LaLuY₂O₆ (space group P3m1, trigonal); PBE; length of lattice vector a: 3.718 angstrom; c-axis lattice parameter: 11.86 angstrom; mass density: 6.877 g/cm^3; mean NN distance: 2.305 angstrom
GeSi5N8 (space group I-4); PBE; length of lattice vector a: 6.536 angstrom; c-axis lattice parameter: 6.585 angstrom; mass density: 3.838 g/cm^3; mean NN distance: 1.758 angstrom
MgLa₂O₄ (space group I4/mmm, tetragonal), -0.8% biaxial strain in the (001) plane; r²SCAN; length of lattice vector a: 3.857 angstrom; c-axis lattice parameter: 12.59 angstrom; mass density: 6.490 g/cm^3; mean NN distance: 2.133 angstrom; shortest center-to-vertex distance in the O coordination polyhedron: 1.928 angstrom; maximum first-shell bond length around oxygen: 2.344 angstrom
PbCdSSe (space group P3m1, trigonal); r²SCAN; length of lattice vector a: 4.064 angstrom; c-axis lattice parameter: 6.997 angstrom; mass density: 7.145 g/cm^3; mean NN distance: 2.855 angstrom; shortest center-to-vertex distance in the S coordination polyhedron: 2.751 angstrom; maximum first-shell bond length around sulfur: 3.057 angstrom
orthorhombic perovskite BaTiO₃, -2% biaxial strain in the (001) plane; PBE; length of lattice vector a: 3.893 angstrom; lattice parameter b: 5.658 angstrom; c-axis lattice parameter: 5.884 angstrom; mass density: 5.976 g/cm^3; mean NN distance: 2.056 angstrom; shortest center-to-vertex distance in the Ba coordination polyhedron: 2.767 angstrom; vs lab value: BaTiO3 (Amm2): a = 3.984, b = 5.674, c = 5.692 Å (diffraction, on the paper's own axes); unstrained BaTiO3 (tetragonal, P4mm): density 6.02 g/cm³ (calculated from crystal structure)
AgCuN (space group P6₃/mmc, hexagonal), started as P63/mmc; PBEsol; length of lattice vector a: 3.241 angstrom; c-axis lattice parameter: 8.235 angstrom; mass density: 8.218 g/cm^3; mean NN distance: 2.175 angstrom; shortest Ag–X distance (X any atom): 2.782 angstrom
Sc₂GaPAs₂ (space group P6̄m2, hexagonal); PBEsol; length of lattice vector a: 4.291 angstrom; c-axis lattice parameter: 9.260 angstrom; mass density: 3.828 g/cm^3; mean NN distance: 2.529 angstrom
2H-SiC; PBE; length of lattice vector a: 3.097 angstrom; c-axis lattice parameter: 5.083 angstrom; mass density: 3.155 g/cm^3; mean NN distance: 1.896 angstrom; vs lab value: a = 3.081, c = 5.037 Å (2H, 300 K), density 3.2 g/cm³ (2H wurtzite, single crystal, X-ray density, X-ray diffraction)
Sr₂VAl₃O₈ (space group P2₁, monoclinic); PBE+U; length of lattice vector a: 5.349 angstrom; lattice parameter b: 8.997 angstrom; c-axis lattice parameter: 8.576 angstrom; lattice angle β of the conventional cell: 94.20 degrees
MnS₂ (space group Pnnm, orthorhombic); PBEsol (remark: not the ground state); length of lattice vector a: 4.626 angstrom; lattice parameter b: 5.476 angstrom; c-axis lattice parameter: 3.177 angstrom; mass density: 4.913 g/cm^3; mean NN distance: 2.206 angstrom; shortest Mn–X distance (X any atom): 2.206 angstrom; vs lab value: MnS2 (pyrite type (C2), Pa-3): density 3.465 g/cm³
Ga₄Te₃Se (space group P3m1, trigonal), +1.5% biaxial strain in the (0001) plane; PBE+D3(BJ); length of lattice vector a: 4.067 angstrom; c-axis lattice parameter: 16.31 angstrom; mass density: 5.266 g/cm^3; mean NN distance: 2.551 angstrom; shortest center-to-vertex distance in the Te coordination polyhedron: 2.674 angstrom; maximum first-shell bond length around tellurium: 2.678 angstrom
Pd₆GeSi₂ (space group P6̄2m, hexagonal); r²SCAN; length of lattice vector a: 6.533 angstrom; c-axis lattice parameter: 3.534 angstrom; mass density: 9.754 g/cm^3; mean NN distance: 2.474 angstrom; shortest center-to-vertex distance in the Si coordination polyhedron: 2.399 angstrom; maximum first-shell bond length around silicon: 2.673 angstrom
SrZn₂N₂ (space group P2/m, monoclinic); r²SCAN; length of lattice vector a: 4.073 angstrom; lattice parameter b: 3.398 angstrom; c-axis lattice parameter: 5.606 angstrom; mass density: 5.510 g/cm^3; mean NN distance: 2.094 angstrom; lattice angle β of the conventional cell: 106.9 degrees
LaIr₃ (space group R3̄m, rhombohedral), at 12 GPa; PBEsol; length of lattice vector a: 5.254 angstrom; c-axis lattice parameter: 25.98 angstrom; mass density: 17.22 g/cm^3; mean NN distance: 2.704 angstrom; mean distance between the Ir site and its first-shell neighbors: 2.825 angstrom; vs lab value: LaIr3 (rhombohedral PuNi3 type, R-3m) at ambient pressure: a = 5.32, c = 26.34 Å (hexagonal setting, diffraction)
Mg₂Zn₂SSe₃ (space group P3m1, trigonal), -1% biaxial strain in the (0001) plane; PBEsol; length of lattice vector a: 3.998 angstrom; c-axis lattice parameter: 13.33 angstrom; mass density: 4.034 g/cm^3; mean NN distance: 2.430 angstrom; shortest center-to-vertex distance in the Zn coordination polyhedron: 2.320 angstrom; maximum first-shell bond length around zinc: 2.451 angstrom
Ba₂TiRuO₆ (space group P4/mmm, tetragonal), -3% biaxial strain in the (001) plane; PBEsol; length of lattice vector a: 3.844 angstrom; c-axis lattice parameter: 8.165 angstrom; mass density: 7.151 g/cm^3; mean NN distance: 2.100 angstrom; shortest center-to-vertex distance in the Ru coordination polyhedron: 1.922 angstrom; maximum first-shell bond length around ruthenium: 2.066 angstrom